{"compound": "monoclinic Be2Zn3Se2Te3", "space_group": "Cm", "system": "point defect Bi_Te (site 2 of 3), site fraction 1/9", "method": "RPBE+D3+U", "remark": "doubtful: the moment doesn't fit the electron count, so bands are partly filled on this k-mesh", "calculated max. energy gap near EF [eV]": 0.576, "calculated E_gap (HOMO-LUMO) [eV]": 0.000}
{"compound": "defect chalcopyrite cadmium selenogallate", "space_group": "I-4", "system": "point defect Si_Ga (site 1 of 2), 25% Si-doped, under -0.5% (001) epitaxial strain", "method": "SCAN", "calculated max. energy gap near EF [eV]": 1.555, "calculated E_gap (HOMO-LUMO) [eV]": 0.000, "expt.": "undoped CdGa2Se4 (defect chalcopyrite, I-4): band gap = 2.43 eV (298 K)"}
{"compound": "Cd3Zn3TeS2Se3", "space_group": "P31m", "system": "neutral Te-on-Se antisite, 36-atom cell", "method": "PBE0", "calculated max. energy gap near EF [eV]": 2.724, "calculated E_gap (HOMO-LUMO) [eV]": 2.724}
{"compound": "rhombohedral ordered Cd0.5Zn0.5O", "space_group": "R3m", "method": "mBJ", "calculated max. energy gap near EF [eV]": 1.655, "calculated E_gap (HOMO-LUMO) [eV]": 1.655}
{"compound": "hexagonal ordered InSe0.5S0.5", "space_group": "P-6m2", "system": "point defect Te_Se, site fraction 1/8", "method": "DFT (LDA)", "calculated max. energy gap near EF [eV]": 0.383, "calculated E_gap (HOMO-LUMO) [eV]": 0.383}
{"compound": "4H-SiC", "space_group": "P63mc", "system": "Bi substituting for Si (site 2 of 2), 1 in 16", "method": "DFT (LDA)", "calculated max. energy gap near EF [eV]": 1.257, "calculated E_gap (HOMO-LUMO) [eV]": 0.000, "expt.": "undoped SiC (4H, P63mc): band gap = 3.26 eV (300 K)"}
{"compound": "tetragonal ordered Mg0.5Cd0.25Zn0.25O", "space_group": "P4/mmm", "method": "HSEsol", "calculated max. energy gap near EF [eV]": 1.736, "calculated E_gap (HOMO-LUMO) [eV]": 1.736}
{"compound": "Li2TaNbO6", "space_group": "R3", "system": "Ti substituting for Ta, 1 in 4", "method": "DFT-PBEsol", "calculated max. energy gap near EF [eV]": 3.341, "calculated E_gap (HOMO-LUMO) [eV]": 0.000}
{"compound": "Mg6As2BiSb", "space_group": "Fmm2", "system": "neutral Mg vacancy (10-fold site), 30-atom cell", "method": "HSE06@PBE", "calculated max. energy gap near EF [eV]": 0.625, "calculated E_gap (HOMO-LUMO) [eV]": 0.625}
{"compound": "InAl5N6", "space_group": "Cm", "system": "Ga substituting for Al (site 4 of 5), 1 in 10", "method": "DFT-r2SCAN", "calculated max. energy gap near EF [eV]": 2.914, "calculated E_gap (HOMO-LUMO) [eV]": 2.914}
{"compound": "rhombohedral ordered MgGe0.5Si0.5O3", "space_group": "R3", "system": "point defect Ga_Si, site fraction 1/4", "method": "DFT-PBE", "calculated max. energy gap near EF [eV]": 4.100, "calculated E_gap (HOMO-LUMO) [eV]": 0.000}
{"compound": "trigonal ordered W0.5Mo0.5S1.5Te0.5", "space_group": "P3m1", "method": "DFT (LDA)", "calculated max. energy gap near EF [eV]": 0.449, "calculated E_gap (HOMO-LUMO) [eV]": 0.449}
{"compound": "tungsten(IV) sulfide (WS2)", "system": "2D sheet", "method": "DFT-HSE06", "calculated max. energy gap near EF [eV]": 2.455, "calculated E_gap (HOMO-LUMO) [eV]": 2.455}
{"compound": "anatase-type zirconium(IV) oxide", "space_group": "I4_1/amd", "method": "DFT-HSE06", "calculated max. energy gap near EF [eV]": 5.549, "calculated E_gap (HOMO-LUMO) [eV]": 5.549, "expt.": "ZrO2 (phase not stated): band gap = 5.8 eV (gate oxide)"}
{"compound": "rhombohedral ZrSiC2", "space_group": "R3m", "system": "point defect In_Si, site fraction 1/7", "method": "DFT-HSE06", "calculated max. energy gap near EF [eV]": 1.665, "calculated E_gap (HOMO-LUMO) [eV]": 0.000}
{"compound": "trigonal ordered MoS0.25Se1.75", "space_group": "P3m1", "system": "point defect Cl_Se (site 7 of 7), site fraction 1/21", "method": "DFT (LDA)", "calculated max. energy gap near EF [eV]": 0.536, "calculated E_gap (HOMO-LUMO) [eV]": 0.000}
{"compound": "trigonal ordered WS1.5Se0.5", "space_group": "P3m1", "system": "point defect S_Se^0, 24-atom supercell", "method": "HSE06@PBE", "calculated max. energy gap near EF [eV]": 1.457, "calculated E_gap (HOMO-LUMO) [eV]": 1.457}
{"compound": "tetragonal HfSnSi2O8", "space_group": "I-4m2", "method": "DFT-HSE06", "calculated max. energy gap near EF [eV]": 4.679, "calculated E_gap (HOMO-LUMO) [eV]": 4.679}
{"compound": "monoclinic ordered PbZr0.6Ti0.4O3", "space_group": "Cm", "method": "r2SCANh", "calculated max. energy gap near EF [eV]": 3.808, "calculated E_gap (HOMO-LUMO) [eV]": 3.808}
{"compound": "SrAu2O4", "space_group": "I41/a", "system": "neutral Au interstitial, 28-atom cell", "method": "DFT-HSE06", "calculated max. energy gap near EF [eV]": 1.922, "calculated E_gap (HOMO-LUMO) [eV]": 0.376, "net spin magnetic moment per cell [μB]": 0.997, "largest single-site spin moment (m_max) [μB]": 0.221}
{"compound": "orthorhombic PbSi3C4", "space_group": "Pmm2", "system": "point defect V_Pb^0, 32-atom supercell", "method": "DFT-PBEsol", "remark": "doubtful", "calculated max. energy gap near EF [eV]": 0.333}
{"compound": "trigonal ordered CdS0.5Se0.5", "space_group": "P3m1", "system": "point defect V_Se^0 (site 3 of 3), 36-atom supercell", "method": "HSE06@PBE", "calculated max. energy gap near EF [eV]": 1.722, "calculated E_gap (HOMO-LUMO) [eV]": 1.722}
{"compound": "zinc metasilicate ilmenite", "system": "point defect Si_Zn^0, 40-atom supercell", "method": "DFT-PBE", "calculated max. energy gap near EF [eV]": 2.521, "calculated E_gap (HOMO-LUMO) [eV]": 1.270}
{"compound": "cubic barium difluoride", "space_group": "Fm-3m", "method": "HSE06@PBE", "calculated max. energy gap near EF [eV]": 8.666, "calculated E_gap (HOMO-LUMO) [eV]": 8.666, "expt.": "band gap = 10.6 eV (probably a direct gap, at 298 K, by two-photon absorption)"}